Calculated properties

r2SCAN meta-GGA predicts that Sc₂Ti₃Ge₄ (space group P2₁/c, #14) has an atomic volume of 17.3 Å³/atom.
r2SCAN meta-GGA gives Fe₃Se₈ (space group R3̄, #148) an atomic volume of 20.9 Å³/atom.
r2SCAN+rVV10 predicts that Cd₂ZnS₃ (space group Cc, #9) has an atomic volume of 22.9 Å³/atom.
r2SCAN meta-GGA gives Ba₅Pa₃O₁₂ (space group P2₁/c, #14) an atomic volume of 18.1 Å³/atom.
r2SCAN meta-GGA gives CdZnTeS (space group R3m, #160) an atomic volume of 26.9 Å³/atom.
r2SCAN+rVV10 gives Zn₅SeS₄ (space group I4̄, #82) an atomic volume of 19.9 Å³/atom.
As measured, BaZnF4 (Cmc21) has a volume of 14.79 Å³/atom (50 K, diffraction). r2SCAN meta-GGA predicts that BaZnF4 (space group Cmc21) has an atomic volume of 14.8 Å³/atom.
r2SCAN+rVV10 gives pyrite-type MgSe₂ (space group Pa3̄, #205) an atomic volume of 22.2 Å³/atom.
r2SCAN meta-GGA gives Ba₂SrUO₆ (space group R3̄, #148) an atomic volume of 17.4 Å³/atom.
In the lab, Mo3Ni2N (P4132) shows a volume of 12.17 Å³/atom (diffraction). r2SCAN meta-GGA gives Mo₃Ni₂N (space group P4₁32, #213) an atomic volume of 12.0 Å³/atom.
r2SCAN+rVV10 gives Hg₅Te₄Se (space group R3m, #160) an atomic volume of 33.6 Å³/atom.
Measurements on Os (P63/mmc) find a volume of 13.98 Å³/atom (diffraction). r2SCAN meta-GGA predicts that Os (space group Fm-3m) has an atomic volume of 14.1 Å³/atom.
r2SCAN+rVV10 gives Al₂CS (space group I4̄2d, #122) an atomic volume of 15.1 Å³/atom.
r2SCAN meta-GGA predicts that Ca₂ScNi₇P₃ (space group I4̄m2, #119) has an atomic volume of 14.2 Å³/atom.
r2SCAN+U gives Ni₁₅Ti₄O₂₄ (space group P3̄m1, #164) an atomic volume of 10.1 Å³/atom.
Experiment gives Li2ZrTeO6 (R3) a volume of 10.69 Å³/atom (diffraction). r2SCAN meta-GGA gives Li2ZrTeO6 (space group R3) an atomic volume of 10.7 Å³/atom.